Computed values

Task: estimate the DFT-PBEsol result for MnFePt6 (P4/mmm, tetragonal).
Answer: net magnetic moment 1.07 μB per atom

Task: estimate the DFT-PBE result for ZnMn3O7 (R-3, rhombohedral).
Answer: net magnetic moment 0.82 μB per atom

Task: estimate the DFT-r2SCAN result for Fe6PdNi (P4/mmm, tetragonal) (-4.5% (001) biaxial strain).
Answer: net magnetic moment 2.24 μB per atom

Q: What does DFT-PBE give for a 2D sheet of CrAsS4 (biaxial in-plane strain ε = +2.25%) (remark: not the ground state)?
A: The net magnetic moment is 0.50 μB per atom.

Task: estimate the DFT (LDA) result for Nd2CuO4 (I4/mmm).
Answer: net magnetic moment 0.79 μB per atom

Task: estimate the DFT-PBEsol result for a 2D sheet of HfVSe2Te2 (lattice parameters set to HfTaSe2Te2 values).
Answer: net magnetic moment 0.23 μB per atom

Q: What does DFT-PBE give for Mn3FeNi4 (Cmmm)?
A: The net magnetic moment is 2.07 μB per atom.

Q: What does DFT-r2SCAN give for Ta3CrO8 (Immm)?
A: The net magnetic moment is 0.23 μB per atom.

Q: What does DFT-r2SCAN give for V2PBr (Amm2, orthorhombic) (under 2.5 GPa pressure)?
A: The net magnetic moment is 0.20 μB per atom.

Task: estimate the DFT (LDA) result for Fe6PtNi (P4/mmm, tetragonal) (-0.75% (110) biaxial strain).
Answer: net magnetic moment 2.10 μB per atom

Q: What does DFT-PBE give for CoCuPt (P63/mmc, hexagonal)?
A: The net magnetic moment is 0.71 μB per atom.

Task: estimate the vdW-DF result for TaNb3Co8 (P3m1, trigonal) (ferromagnetic) (remark: doubtful).
Answer: net magnetic moment 0.18 μB per atom

Q: What does DFT-HSE06 give for Sr2MnVO6 (Pmm2, orthorhombic) (lattice parameters set to Ba2MnVO6 values)?
A: The net magnetic moment is 0.40 μB per atom.

Task: estimate the DFT-PBE result for WCo3 (Pmmm, orthorhombic) (ferromagnetic (110) planes stacked antiferromagnetically).
Answer: net magnetic moment 0.00 μB per atom

Task: estimate the HSEsol result for Gd3CeO4 (Amm2, orthorhombic) (under 5 GPa pressure).
Answer: net magnetic moment 3.24 μB per atom

Q: What does PBE+D2 give for a sheet of MnTiCl6 (-1.2% biaxial strain in its plane)?
A: The net magnetic moment is 0.62 μB per atom.

In the lab, CoPt (P4/mmm) shows a net moment of 1.2 μB/atom.
Q: What does DFT (LDA) give for L10 CoPt (ferromagnetic)?
A: The net magnetic moment is 1.11 μB per atom.

Q: What does DFT-PBE give for Ba2CaMnP3 (Cmce, orthorhombic)?
A: The net magnetic moment is 0.00 μB per atom.

Q: What does DFT-PBEsol give for Pb2CrReO6 (Fm-3m, cubic) (remark: doubtful)?
A: The net magnetic moment is 0.10 μB per atom.

Task: estimate the DFT-r2SCAN result for BaSrFeBiO6 (F-43m) (+1% uniaxial strain along [110]) (remark: not the ground state).
Answer: net magnetic moment 0.30 μB per atom

Task: estimate the DFT-PBE result for LiFe6P4 (P-6m2, hexagonal).
Answer: net magnetic moment 0.52 μB per atom

Task: estimate the DFT (LDA) result for HfCrN2 (P-6m2, hexagonal) (lattice parameters set to HfTiN2 values).
Answer: net magnetic moment 0.47 μB per atom

Task: estimate the TASK result for CuAlCr4S8 (F-43m, cubic).
Answer: net magnetic moment 0.86 μB per atom

Q: What does WC give for MnFe7 (P2/m)?
A: The net magnetic moment is 1.99 μB per atom.

Task: estimate the DFT-PBEsol result for ErNi4Ag (F-43m, cubic) (-1.5% (001) biaxial strain) (remark: doubtful).
Answer: net magnetic moment 0.60 μB per atom

Task: estimate the DFT-PBEsol result for Co5PtNi4 (P3m1, trigonal).
Answer: net magnetic moment 1.14 μB per atom

Task: estimate the DFT-PBE result for YMn2Ge2C (P4/mmm) (+2.25% shear strain between [100] and [001]).
Answer: net magnetic moment 0.23 μB per atom

Task: estimate the PBE+U result for Sr4CoWO8 (Cmmm, orthorhombic).
Answer: net magnetic moment 0.21 μB per atom

Q: What does DFT-PBE give for rutile MoO2 (P42/mnm)?
A: The net magnetic moment is 0.67 μB per atom.

Q: What does PBE+U give for Ca2LaFeO6 (R-3) (-3.6% biaxial strain in the (0001) plane)?
A: The net magnetic moment is 0.30 μB per atom.

Q: What does TPSS give for SrCaFe2O6 (P4/mmm, tetragonal)?
A: The net magnetic moment is 0.69 μB per atom.

Task: estimate the DFT-PBE result for chromium(III) nitride (I4/mmm, tetragonal) (-1.2% (001) biaxial strain).
Answer: net magnetic moment 0.00 μB per atom